DFT results

* RbC2O2 (P4/mmm): r²SCAN+rVV10 volume 17.4 Å3/atom
* rhombohedral Bi$_{2}$GeTe$_{4}$ (R$\bar{3}$m, rhombohedral): HSE06+D3 calculated band gap 0.69 eV [experiment: band gap 0.23 eV]
* orthorhombic Br$_{4}$Cl$_{3}$F (Amm2, orthorhombic): r²SCAN+rVV10 density ρ 3.48 g/cm3, E$_{hull}$ (compound itself excluded from the hull) 31 meV per atom, crystal binding energy relative to isolated atoms 1.57 eV atom⁻¹
* tetragonal cerium titanium oxide (CeTiO$_{4}$) (P4/nbm, tetragonal): r²SCAN+rVV10 magnetization M 0.00 μ_B/atom
* hexagonal PdH (palladium monohydride) (P6$_{3}$/mmc, hexagonal): r²SCAN+rVV10 E$_{form}$ -0.06 eV atom⁻¹
* hexagonal potassium tantalum telluride (KTaTe$_{3}$) (P6$_{3}$/mmc, hexagonal): r²SCAN+rVV10 calculated band gap 0.00 eV
* cubic thallium scandium indium chloride (Tl$_{2}$ScInCl$_{6}$) (Fm$\bar{3}$m, cubic): r²SCAN, averaged at 300 K mean hole effective mass m$_{h}$* 0.686 mₑ
* cubic Li-Pt-Zn compound LiPt$_{2}$Zn (Fm$\bar{3}$m, cubic): PBEsol electron-phonon resistivity at 300 K 3.9 μΩ-cm
* trigonal aluminum titanium nitride (AlTi$_{4}$N$_{5}$) (P3m1, trigonal), no spin: r2SCAN volume 9.9 Å3/atom
* elpasolite Cs2NaBiF6 (Fm-3m): r2SCAN r2SCAN high-frequency relative permittivity 2.36
* tetragonal K-Pt compound K$_{2}$Pt (I4/mcm, tetragonal): r2SCAN maximum local magnetic moment 0.07 Bohr magnetons, μ$_{0M}$ 0.03 T, absolute DOS spin polarization at E$_{F}$ 19 %, ferromagnetic stabilization energy relative to the lowest competing magnetic order 4.9 meV per magnetic atom
* Cs2CuP (Cmcm), temperature: 300: Boltzmann equation in PET-OMat, on a structure that the potential relaxed and DFT didn't wave-like tunneling fraction of κ$_{L}$ at room temperature from the Boltzmann transport equation with a machine learning potential 24 %, relative contribution of four-phonon processes to the scattering of heat-carrying modes at room temperature, from the Boltzmann transport equation with a machine-learned potential 18 %, κ-weighted median phonon MFP (MLIP, BTE, 300 K) 3.5 nm
* orthorhombic InSeCl (indium selenochloride) (Pmmn, orthorhombic): r²SCAN+rVV10 density ρ 4.91 g/cm3, E$_{hull}$ (compound itself excluded from the hull) 51 meV per atom, crystal binding energy relative to isolated atoms 3.21 eV atom⁻¹ [experiment: InSeCl (CdCl2 type, R-3m): density 4.52 g/cm³ (experimental density, not X-ray)]
* tetragonal strontium iridium silicide (SrIrSi$_{3}$) (I4mm, tetragonal): r2SCAN magnetization M 0.00 μ_B/atom
* triclinic KNaAs$_{2}$Te$_{4}$ (P1, triclinic): GW (G₀W₀@r²SCAN) calculated band gap 1.59 eV
* triclinic Si$_{4}$O$_{7}$S (P1, triclinic): r²SCAN+rVV10 magnetization M 0.00 μ_B/atom
* NaTcO4 (I-42m): r2SCAN volume 14.8 Å3/atom
* monoclinic rhodium telluride (Rh$_{3}$Te$_{4}$) (C2/m, monoclinic), element: Te: r²SCAN+rVV10, harmonic one-dimensional root-mean-square displacement of tellurium at 298 K from dispersion-corrected r2SCAN 0.074 Å
* trigonal barium calcium fluoride (Ba$_{2}$CaF$_{6}$) (P$\bar{3}$m1, trigonal): r2SCAN clamped-ion dielectric permittivity ε(∞) 2.26, frequency of the lowest-lying optical mode 61 cm-1, highest phonon frequency 441 cm-1
* chalcopyrite copper iron disulfide: HSE06 calculated band gap 1.57 eV [experiment: band gap 0.53 eV]
* tetragonal Hf-Zn compound Hf$_{2}$Zn (I4/mmm, tetragonal): r2SCAN density ρ 11.98 g/cm3, E$_{hull}$ (compound itself excluded from the hull) -14 meV per atom, crystal binding energy relative to isolated atoms 4.93 eV atom⁻¹, D(E$_{F}$) 0.67 per eV per atom
* rhombohedral lithium tantalum oxide (LiTaO$_{2}$) (R3m, rhombohedral), temperature: 300: Boltzmann equation in PET-MAD, on a structure that the potential relaxed and DFT didn't isotropic average of the lattice thermal conductivity κ$_{l}$ at room temperature from MLP-based BTE calculations 21.05 W/m-K, lattice contribution to the thermal conductivity at room temperature, maximum over all directions (Boltzmann transport, machine-learnt potential) 28.19 W/m-K, lattice thermal conductivity along the least conductive direction at room temperature (BTE, machine-learned potential) 6.78 W/m-K, ratio of κ$_{L}$ along the most conductive direction to that along the least conductive at room temperature (Boltzmann transport, ML interatomic potential) 4.16, average isotopically pure lattice thermal conductivity at room temperature (BTE, machine-learning potential) 21.12 W/m-K, mode-averaged relative phonon linewidth ⟨Γ/ω⟩ (MLFF + BTE, 300 K) 2.4 %
* tetragonal lithium calcium palladium hydride (LiCa$_{2}$PdH$_{6}$) (P4/mmm, tetragonal): r2SCAN volume 10.0 Å3/atom
* Ta2MoH2 (C2/c): r2SCAN magnetization M 0.00 μ_B/atom
* ThV2O6(SeO3) (Pbcm): r2SCAN (remark: without LO-TO splitting) highest optical phonon frequency at Γ 1036 cm-1
* Cs2HfS3 (Cmcm): r²SCAN+rVV10 volume 32.8 Å3/atom
* tetragonal sodium manganese gold phosphide (NaMn$_{2}$AuP$_{2}$) (I4mm, tetragonal): HSE06 calculated band gap 0.91 eV
* tetragonal gold gallium antimonide (Au$_{2}$Ga$_{2}$Sb) (I4/mmm, tetragonal), wavelength: 633, thickness: 10: PBEsol, for the best-conducting or the mean polarisation lowest plasmon excitation energy (polarization-averaged or polarized along the best-conducting direction) 14.73 eV
* Cu3Sb (Fm-3m): r2SCAN hyperbolic bandwidth 0.00 eV, chroma C* 1, lightness in CIE L*a*b* colour space 86, a* value -1, CIE b* -1, minimum plasma frequency over polarization directions 4.77 eV
* tetragonal osmium rhenium oxide (OsReO$_{6}$) (P4/mmm, tetragonal): r2SCAN E$_{form}$ -1.43 eV atom⁻¹
* Cs2GeF6 (P-3m1): r2SCAN volume 18.1 Å3/atom [experiment: Cs2GeF6 (Fm-3m): volume 20.18 Å³/atom (diffraction)]
* triclinic Sc$_{2}$Ta$_{4}$O$_{2}$Se$_{11}$ (P$\bar{1}$, triclinic): r²SCAN+rVV10 E$_{form}$ -1.43 eV atom⁻¹